Task: estimate the r2SCAN result for Tl2MnSiTe4 (I-42m).
Answer: Debye temperature from elastic constants 140.5 K

Q: What does PBEsol give for antimony trioxide (P63mc) (pressure: 12 GPa)?
A: The calculated minimum direct energy gap is 0.650 eV.
Experimentally, Sb2O3 (Pccn) at ambient pressure has a band gap of 3.32 eV (powder, UV-Vis diffuse reflectance).

Q: What does PBEsol give for Ta3HgN (Cmcm)?
A: The mean atomic volume is 15.3 A^3/atom.

Task: estimate the TM result for InGa3P2Sb2 (Cc) (remark: doubtful: it includes the strain energy of another functional's geometry).
Answer: formation energy from the elements -0.10 eV atom⁻¹